DFT results

## Sm-type Li(0001), 5.0 Å thick layer
DFT-HSE06 results
remark: doubtful: it includes the strain energy of another functional's geometry
γ_surf: 0.51 J/m²

## BaSbAsO6 (P312), neutral O vacancy, 27-atom cell, from the pure elements
DFT-r2SCAN results
E_f: 3.41 eV

## ordered Ta0.5Nb0.5W2 (P-3m1), titanium atom occupying a tantalum lattice site (Ti_Ta), 1 out of 6
DFT-r2SCAN results
cell length a: 4.522 Å
lattice constant c: 5.554 Å
average distance from the dopant site to its 8 nearest neighbors: 2.769 Å
ΔV/V (per-atom volumes): -0.325 %

## Y2Pt3AuGa4 (P-4m2), neutral vacant platinum site (Va_Pt) (4-fold site), supercell size: 30 atoms
DFT-r2SCAN results
mean radial displacement of the defect's first coordination shell (positive outward): -0.131 Å
maximum displacement of a host atom from its unrelaxed position: 0.141 Å

## CoTe (P4/nmm)
rVV10 results
cell volume per atom: 21.9 Å3/atom

## Ag2CdSiSe2Te2(1 1 0) (Fmm2), 15.1 Å thick layer
DFT-r2SCAN results
IP: 5.47 eV

## TaNi2Al, film, in (110) orientation,, ca. 13 Å thick, outermost nickel exchanged for iron
DFT-PBEsol results
nearest-neighbor distance averaged over all atoms: 2.481 Å
separation of the outermost nuclei along the surface normal: 10.66 Å
substituent–host NN distance in the slab: 2.370 Å

## GaS (R-3m), vanadium atom occupying a sulfur lattice site, x_V = 7.14%
B1WC results
remark: doubtful
calculated largest eigenvalue gap in the neighborhood of the Fermi level: 0.970 eV
experiment: GaS (3-layer polytype, R-3m): band gap 2.55 eV (film, room-temperature photoluminescence)

## Hf4CrN3 (P63/mmc), carbon atom occupying a nitrogen lattice site (C_N) (site 2 of 2), x_C = 16.7%
PBEsol+DMFT results
largest lasting magnetic moment of any d shell in the paramagnetic regime: 3.037 μB
largest instantaneous d-shell moment m_inst: 3.456 μB

## ZrTi2Ru3 (P4/mmm)
DFT-r2SCAN results
cell volume per atom: 15.4 Å3/atom

## RhPtNi2(1 1 0) (P4mm), 7.5 Å thick layer
PET-OMat-S (machine-learned potential) results
γ_surf: 2.16 J/m²

## HfNAt, C substituting for N in a sheet, 1 in 8
DFT-r2SCAN results
remark: doubtful
work function Φ: 5.30 eV

## Y2Co3Ge (R-3m), neutral cobalt-on-yttrium antisite defect (Co_Y), supercell size: 24 atoms
DFT-PBEsol results
remark: doubtful: the cells may be in different spin or electronic states, so their differences needn't come from the stated change
density of electronic states g(E) within roughly 0.4 eV on either side of the Fermi level: 1.193 states/eV per atom

## HfTiCu3(1 0 0) (P4/nmm), 9.5 Å thick layer
DFT-HSE06 results
work function Φ: 3.80 eV

## Ca2ZnO3(0 0 1) (Immm), 14.5 Å thick layer
DFT-PBEsol results
γ_surf: 1.42 J/m²

## TaPtGe (P21/m)
DFT-r2SCAN results
density of electronic states g(E) within roughly 0.4 eV on either side of the Fermi level: 0.350 states/eV per atom
GH: 77.35 GPa
aggregate Young's modulus Y (VRH): 204.9 GPa
Poisson's ratio νH in the Hill approximation: 0.324
longitudinal acoustic velocity (polycrystalline average): 4.404 km/s
polycrystalline shear wave velocity: 2.245 km/s